DFT results

Calculations on K₄Pb₂S₂SeTe in Pm with evGW0@r2SCAN yield a calculated band gap of 2.25 eV. Calculations on Rh₂Zr in Fd-3m with vdW-DF-cx yield a volume of 16.2 Å³/atom. Calculations on HgMg₂STe₂ in Imm2 with HSE06 yield a volume of 30.5 Å³/atom. Calculations on Ti4WCo3 in P4/mmm with HSE12 (remark: without LO-TO splitting) yield a highest-frequency Γ mode without LO–TO splitting of 324 cm-1. Calculations on HfYZn₂ in P4/mmm with PBEsol yield a lowest zone-center optical phonon frequency (negative if imaginary) of 103.7 cm-1, an ab-plane electron-phonon resistivity at room temperature of 44.08 μΩ cm, a ρc (phonon-limited, 300 K) of 98.79 μΩ cm, an electron-phonon coupling constant λ of 0.373 and an average distance an electron travels between collisions at room temperature of 3.601 nm. With N12, we obtain for As₂BaSr₂ in P-3m1 an ε(0) of 18.0. Calculations on zinc-blende aluminum arsenide (+1% equibiaxial strain in (111)) with r²SCAN yield a total energy per atom referenced to zero strain of 2.424 meV per atom and a mean in-plane stress σ∥ (positive = tensile) of 1.681 GPa. Calculations on KBiSe2 in R3m (at 1.5 GPa) with r²SCAN yield a volume of 29.6 Å³/atom. In the lab, KBiSe2 (R-3m) at ambient pressure shows a volume of 30.22 Å³/atom (298 K, diffraction). Calculations on IrSrTi in P4/nmm with PBEsol yield a ρ0 × λ (∥ c) of 72.34 10⁻¹⁶ Ω m². Calculations on BeSiN2 in I-42d with r²SCAN yield a maximum zone-centre phonon frequency ω_max of the modelled cell of 992.5 cm-1. Calculations on BeCd₃SeTe₃ in Cm with r²SCAN yield a lowest zone-center optical phonon frequency (negative if imaginary) of 27.60 cm-1. With HSE06, we obtain for BaO₈PdV₂ in P-3 (+2% equibiaxial strain in (11-20)) a calculated band gap of 3.32 eV. Calculations on Ge₂Pb₂STe₃ in R3m (+3.6% equibiaxial strain in (0001), other strain components zero) with PBEsol yield a lowest zone-center optical phonon frequency (negative if imaginary) of -30.82 cm-1. With r²SCAN, we obtain for Ba₂In₃Mg in Cm (+0.75% equibiaxial strain in (001)) a lowest zone-center optical phonon frequency (negative if imaginary) of 56.20 cm-1. With r²SCAN, we obtain for MnS₂Zn in P-4m2 a hole eff. mass (directional harmonic avg.) of 1.687 m_e and a maximum local spin moment of 4.103 μ_B. Calculations on CaRhZn₅ in P4/mmm with HSE06 yield a density of electronic states g(E) within roughly 0.2 eV on either side of the Fermi level of 0.427 states/eV per atom. Calculations on Hg₅PbS₂Te₄ in P3m1 with r2SCAN+rVV10 yield a formation energy from the elements of -0.15 eV atom⁻¹. With MACE-MPA-0 (machine-learned potential), we obtain for MnRu₃Si₄Y₂ in C222 a bulk modulus B0 of 130 GPa. With r²SCAN, we obtain for rhombohedral LaAlO3 in R-3c (-4.5% biaxial strain in the (0001) plane, other dimensions held) an average nearest-neighbor distance of 1.984 Å, a shortest O–neighbor distance in the first coordination shell of 1.839 Å and a longest O bond length in the first coordination shell of 1.839 Å. With LDA, we obtain for AsBO₃Sr₃ in P6₃/mmc a calculated smallest direct gap of 1.964 eV. With r²SCAN, we obtain for AlAsGa₂Sb₂ in P3m1 (uniaxially strained by +0.75% along [0001]) a mean transverse normal strain of -0.146 %. Calculations on AlB2-type HfB2 in P6/mmm (+3% uniaxial strain along [11-20], other dimensions held) with r²SCAN (remark: without LO-TO splitting) yield a highest-frequency Γ mode without LO–TO splitting of 796 cm-1. With PET-MAD-S 1.6 (machine-learned potential), we obtain for Br₃Fr₂I₂Na₃ in C2/m a lowest zone-center optical phonon frequency (negative if imaginary) of 26.80 cm-1. With AM05, we obtain for AuNi₅Sn₂ in Amm2 a density of electronic states g(E) within roughly 0.2 eV on either side of the Fermi level of 0.607 states/eV per atom.